Simulation summary

| compound | symmetry | case | method | remark | result | experimental value |
|---|---|---|---|---|---|---|
| cubic AgLiS | F-43m | - | DFT (PBE) | - | mean electron mass 0.12 m_e | - |
| rhombohedral Zn2AuPd4Hf | R-3m | - | DFT (PBE) | - | volume 16.1 Å³/atom | - |
| FePd | Pm-3m | - | PW91 | not the ground state | density of states within about 0.2 eV of the Fermi level 1.363 states/eV per atom; mean Fermi velocity 2.936 10⁵ m/s; spin polarisation near the Fermi level -83.17 %; largest spin moment on one atom 3.029 μB | FePd (CuAuI type, P4/mmm): ordered moment 2.85 μB (for Fe) |
| BaSrRu2O6 | Fm-3m | -1% biaxial strain in the (111) plane | DFT-LDA | - | theoretical band gap 0.00 eV | - |
| GeSiS4 | I-4 | -1% biaxial strain in the (001) plane | DFT (PBE) | - | theoretical smallest direct gap 2.598 eV | - |
| rhombohedral AlSc3O6 | R3 | - | DFT-LDA | - | volume 10.4 Å³/atom | - |
| β-GeBr4 | - | (001) plane strained biaxially by +1.5% | r²SCAN+D3(BJ) | - | lattice constant a 10.28 Å; lattice constant b 6.845 Å; lattice constant c 10.18 Å; density 3.724 g/cm³; mean distance to the nearest neighbour 2.282 Å; shortest distance from Ge to its first shell of neighbours 2.280 Å | GeBr4 (P21/c): a = 10.183, b = 6.779, c = 10.292 Å (single crystal, 93 K, single-crystal X-ray diffraction, on the paper's own axes) |
| NdOCl | Cmme | -2% uniaxial strain along [100] | DFT (PBE) | - | net moment 0.00 μB/atom | - |
| cubic AgLaO3 | Pm-3m | 5 GPa | DFT (PBE) | - | volume 13.5 Å³/atom | - |
| rhombohedral ordered RuGe0.75Si0.25 | R3 | (0001) plane strained biaxially by -1% | DFT (r2SCAN) | - | energy relative to the unstrained cell 3.849 meV/atom; mean in-plane stress, positive in tension -4.293 GPa | - |
| 4H-SiC | P63mc | -1.5% biaxial strain in the (0001) plane | DFT-LDA | - | energy relative to the unstrained cell 10.02 meV/atom; mean in-plane stress, positive in tension -9.895 GPa | - |
| LuLaCrGa6 | F-43m | - | PET-OMat-S (machine-learned potential) | - | energy of formation -0.42 eV/atom | - |